We ran HSE06 hybrid DFT on a freestanding sheet of manganese thiophosphate (remark: not the ground state) and found that its EA is 4.42 eV.
When ordered CdS$_{0.5}$Se$_{0.5}$ (No. 8) is calculated with PET-OMAD-S (machine-learned potential), the formation energy per atom is -0.59 eV/atom.
We ran PBE+D3(BJ) on VSnS2Se2 (P-6m2) (at 6 GPa) and found that its N(E$_F$) is 0.417 states/eV per atom, its spin polarization near the Fermi level is -58.70 % and its largest single-site spin moment (m$_{max}$) is 0.623 μ_B.
We ran DFT-LDA on ordered Hf$_{0.375}$Zr$_{0.625}$N (No. 187) (-1.5% uniaxial strain along [0001]) and found that its volume is 11.3 Å³/atom.
We ran DFT (PBE) on ordered Ga$_{0.5}$Al$_{0.5}$Sb (No. 12) (+2% biaxial strain in the (001) plane) and found that its avg. in-plane stress (+ = tension) is 2.019 GPa.
We ran DFT (PBE) on MgZn$_2$S$_2$Se (No. 156) and found that its unit-cell edge length a is 3.969 Å, its cell length c is 19.59 Å, its density is 3.705 g/cc and its ⟨d$_{NN}$⟩ is 2.405 Å.
We ran DFT (PBE) on ordered ZnS$_{0.5}$Se$_{0.5}$ (No. 115) and found that its ε(0) is 10.1.
We ran DFT (PBEsol) on MnFePtPd$_9$ (No. 156) (on the lattice of MnFePtNi9) and found that its DOS near E$_F$ (about ±0.4 eV) is 0.932 states/eV per atom, its spin polarization near the Fermi level is 6.60 % and its largest single-site spin moment (m$_{max}$) is 3.170 μ_B.
We ran GFN1-xTB (tight binding) on Mo3 Re1 S8 (Pm, No. 6) (+0.8% biaxial strain in the (001) plane) (remark: doubtful: it relaxed to a cell whose proportions differ from the given one's by over 8%) and found that its volume is 17.8 Å³/atom.
We ran PBE+D3(BJ) on W3MoS8 (Imm2) (+2.25% biaxial strain in the (010) plane) and found that its calculated minimum direct band gap is 1.429 eV. Experimentally, Mo0.25W0.75S2 (alloy, P63/mmc) has a band gap of 2.27 eV (1 layer, 300 K, scanning tunnelling spectroscopy).
We ran PBE+U on MgCoCrO4 (Pnma) and found that its largest single-site spin moment (m$_{max}$) is 2.930 μ_B.
When ScZnInO$_4$ (No. 160) (+1% biaxial strain in the (0001) plane) is calculated with DFT-LDA, the energy relative to the unstrained structure is 2.553 meV per atom and the avg. in-plane stress (+ = tension) is 3.252 GPa.
We ran MACE-MPA-0 (machine-learned potential) on Zn$_2$InAlO$_5$ (No. 194) and found that its G$_H$ is 51.09 GPa, its VRH Young's modulus is 138.0 GPa, its c$_{11}$ is 219.3 GPa, its c$_{12}$ is 116.0 GPa, its c$_{13}$ is 111.7 GPa and its c$_{33}$ is 269.4 GPa.
When Magnéli phase V$_5$O$_9$ (No. 2) is calculated with PET-OMat-S (machine-learned potential), the volume is 10.7 Å³/atom. Experimentally, V5O9 (P-1) has a volume of 10.00 Å³/atom (diffraction).
We ran PBE+D3 on In3 S1 Se1 Te1 (Cm, No. 8) (+2% biaxial strain in the (100) plane) and found that its calculated energy gap is 0.38 eV.
When ordered GaTe$_{0.25}$Se$_{0.75}$ (No. 156) is calculated with PBE+D3(BJ) (remark: without LO-TO splitting), the highest optical phonon frequency at Γ is 302 cm⁻¹.
When Eu$_5$Bi$_2$P$_2$ (No. 64) is calculated with PBE+U, the formation energy per atom is -0.93 eV/atom.
When Ga$_2$AlP$_2$As (No. 156) (+2% uniaxial strain along [1-100]) is calculated with DFT (PBEsol), the unit-cell edge length a is 3.955 Å, the cell length c is 9.533 Å, the density is 3.951 g/cc, the ⟨d$_{NN}$⟩ is 2.375 Å, the shortest bond length from Ga to its first coordination sphere is 2.357 Å and the largest Ga–ligand distance in the first coordination shell is 2.450 Å.
When YGa2Al3N6 (P3m1) (+2% biaxial strain in the (11-20) plane) is calculated with DFT (PBE), the unit-cell edge length a is 3.292 Å, the cell length c is 16.25 Å, the density is 4.352 g/cc, the ⟨d$_{NN}$⟩ is 1.968 Å, the shortest bond length from Ga to its first coordination sphere is 1.993 Å and the largest Ga–ligand distance in the first coordination shell is 2.019 Å.
We ran MACE-MPA-0 (machine-learned potential) on TiNbCN (No. 123) and found that its c$_{44}$ is 139.1 GPa.
When B2 HfCo (Pm-3m) is calculated with WC (remark: not the ground state), the DOS near E$_F$ (about ±0.2 eV) is 1.064 states/eV per atom, the mean Fermi velocity ⟨v$_F$⟩ is 3.845 10⁵ m/s, the spin polarization near the Fermi level is -14.02 % and the largest single-site spin moment (m$_{max}$) is 0.490 μ_B.
When SnCSi$_2$O$_8$ (No. 47) is calculated with DFT (PBEsol), the formation energy per atom is -1.36 eV/atom.
When PtPdSi$_2$ (No. 31) (+0.8% biaxial strain in the (001) plane) is calculated with DFT-LDA, the DOS near E$_F$ (about ±0.2 eV) is 0.226 states/eV per atom, the energy relative to the unstrained structure is 1.587 meV per atom and the avg. in-plane stress (+ = tension) is 2.144 GPa.
We ran PET-MAD-S 1.6 (machine-learned potential) on Ba2BiTaO6 (Pmm2) (+1% uniaxial strain along [001]) and found that its energy relative to the unstrained structure is 0.426 meV per atom and its uniaxial normal stress (compression negative) is 0.099 GPa.
When Cs$_2$CdPbCl$_6$ (No. 225) is calculated with DFT (PBEsol), the formation energy per atom is -1.54 eV/atom.
We ran r2SCAN meta-GGA on LiNiSiO$_4$ (No. 74) and found that its magnetization M is 0.14 μB/atom.
When ordered Al$_{0.5}$In$_{0.5}$CuO$_2$ (No. 164) (-1.6% biaxial strain in the (0001) plane) is calculated with DFT-LDA, the calculated energy gap is 0.71 eV.
We ran SevenNet-l3i5 (machine-learned potential) on ordered Hf$_{0.5}$Ti$_{0.5}$N (No. 59) (+2.4% shear strain between [010] and [001]) and found that its energy relative to the unstrained structure is 1.593 meV per atom and its τ is 1.984 GPa.
When GeBi$_3$SbS$_7$ (No. 156) (-3% biaxial strain in the (0001) plane, other dimensions held) is calculated with r2SCAN meta-GGA, the calculated energy gap is 0.63 eV.
When NbMoSe$_4$ (No. 187) is calculated with optB88-vdW, the DOS near E$_F$ (about ±0.2 eV) is 0.486 states/eV per atom.
We ran DFT (PBE) on Nb$_4$TiC$_2$N$_3$ (No. 187) and found that its magnetization M is 0.03 μB/atom.
We ran PET-MAD-S 1.6 (machine-learned potential) on Zr$_3$Mo$_3$C$_2$N$_4$ (No. 164) (remark: without LO-TO splitting) and found that its highest optical phonon frequency at Γ is 642 cm⁻¹.